Calculated properties

PBEsol run on La2CuN3 [Immm] finished: density of states within about 0.2 eV of the Fermi level = 0.715 states/eV per atom, largest spin moment on one atom = 0.000 μB
PBEsol run on ordered Hf3Sn0.5Si0.5 [Pm-3], fixed Hf6WSi cell finished: density of states within about 0.2 eV of the Fermi level = 1.126 states/eV per atom, shear modulus (Hill average) = 55.41 GPa, Young's modulus (Hill average) = 147.1 GPa, elastic constant C11 = 275.3 GPa, elastic constant C12 = 75.75 GPa, elastic constant C44 = 36.56 GPa
LDA run on Co2PtPd [P4/mmm] finished: density of states within about 0.2 eV of the Fermi level = 1.165 states/eV per atom, spin polarisation near the Fermi level = -66.44 %, shear modulus (Hill average) = 123.4 GPa, Young's modulus (Hill average) = 318.4 GPa, elastic constant C11 = 468.8 GPa, elastic constant C12 = 116.9 GPa
PBEsol run on NiAgPd2Au2 [P3m1], on the lattice of NiAgPd2In2 finished: density of states within about 0.2 eV of the Fermi level = 1.081 states/eV per atom, spin polarisation near the Fermi level = -58.23 %, largest spin moment on one atom = 0.451 μB
r2SCAN run on orthorhombic Ti3Sn, under 12 GPa pressure finished: density of states within about 0.2 eV of the Fermi level = 0.772 states/eV per atom
LDA (VWN) run on PdNi2AgIn2 [Cmmm] finished: density of states within about 0.2 eV of the Fermi level = 0.588 states/eV per atom
N12 run on Pd6PbSb [P4/mmm] finished: density of states within about 0.2 eV of the Fermi level = 0.475 states/eV per atom
r2SCAN run on In4AlN3As2 [Cm], under uniaxial strain of +2% in the [010] direction finished: density of states within about 0.2 eV of the Fermi level = 0.051 states/eV per atom, energy relative to the unstrained cell = 2.375 meV/atom, uniaxial stress, positive in tension = 2.120 GPa
revTPSS run on Fe3Si [Fm-3m] finished: density of states within about 0.2 eV of the Fermi level = 0.718 states/eV per atom, mean Fermi velocity = 2.712 10⁵ m/s, spin polarisation near the Fermi level = -8.96 %, largest spin moment on one atom = 2.495 μB; vs measured: ordered moment = 2.4 μB (for Fe)
r2SCAN run on ordered In0.5Ga0.5As0.25Sb0.75 [R-3m] (remark: doubtful) finished: density of states within about 0.2 eV of the Fermi level = 0.547 states/eV per atom
r2SCAN run on Au5Zn3 [P4/mmm] finished: density of states within about 0.2 eV of the Fermi level = 0.229 states/eV per atom
PBEsol run on GdNi2P2 [I4/mmm], under uniaxial strain of -1.6% in the [100] direction finished: density of states within about 0.2 eV of the Fermi level = 0.333 states/eV per atom, spin polarisation near the Fermi level = -2.39 %, largest spin moment on one atom = 6.750 μB, energy relative to the unstrained cell = 2.663 meV/atom, uniaxial stress, positive in tension = -3.807 GPa
LDA run on Y2CoPt [P4/mmm], fixed Y2CoNi cell finished: density of states within about 0.2 eV of the Fermi level = 0.582 states/eV per atom, mean Fermi velocity = 4.954 10⁵ m/s, largest spin moment on one atom = 0.000 μB
r2SCAN run on PdCu [R-3m] finished: density of states within about 0.2 eV of the Fermi level = 0.443 states/eV per atom, mean Fermi velocity = 6.589 10⁵ m/s, energy relative to the CsCl type structure = 38.81 meV/atom
PBEsol run on CoCu2Al4 [C2/m], biaxial ε∥ = +3%, (001) plane finished: density of states within about 0.2 eV of the Fermi level = 0.532 states/eV per atom, energy relative to the unstrained cell = 10.20 meV/atom, mean in-plane stress, positive in tension = 2.919 GPa
vdW-DF-cx run on TaPtSi [Cmcm] finished: density of states within about 0.2 eV of the Fermi level = 0.610 states/eV per atom, energy relative to the Pnma structure = 175.1 meV/atom
HSE03 run on ZrAl2N [Cmmm], fixed ZrTi2N cell finished: density of states within about 0.2 eV of the Fermi level = 0.414 states/eV per atom, mean Fermi velocity = 5.937 10⁵ m/s
HSE06 run on MnPd [P4/mmm] (remark: not the ground state) finished: density of states within about 0.2 eV of the Fermi level = 0.345 states/eV per atom, spin polarisation near the Fermi level = -18.04 %, largest spin moment on one atom = 4.493 μB; vs measured: MnPd (CuAuI type, P4/mmm): ordered moment = 4.4 μB (for Mn, 298 K, neutron diffraction)
PBEsol run on FeHgO [C2/m], NSP calculation finished: density of states within about 0.2 eV of the Fermi level = 0.942 states/eV per atom
PBEsol run on WNi7 [Fm-3m] finished: density of states within about 0.2 eV of the Fermi level = 1.138 states/eV per atom
optB86b-vdW run on AuAg4Zn4 [I4/mmm] finished: density of states within about 0.2 eV of the Fermi level = 0.288 states/eV per atom
LDA run on TiAg3 [Fm-3m] finished: density of states within about 0.2 eV of the Fermi level = 0.822 states/eV per atom, mean Fermi velocity = 3.268 10⁵ m/s
HSE06+D3(BJ) run on HfTi2Te6 [P-31m], -1.2% biaxial strain in the (0001) plane (remark: doubtful: the average over energy may be far from the value at the Fermi level itself, and can even change the other way) finished: density of states within about 0.2 eV of the Fermi level = 0.248 states/eV per atom
PBEsol run on ZnRhSi2 [Pmmn] finished: density of states within about 0.2 eV of the Fermi level = 0.302 states/eV per atom, shear modulus (Hill average) = 40.42 GPa, Young's modulus (Hill average) = 110.8 GPa, Poisson's ratio (Hill average) = 0.371, longitudinal speed of sound in a polycrystal = 5.507 km/s, transverse speed of sound in a polycrystal = 2.493 km/s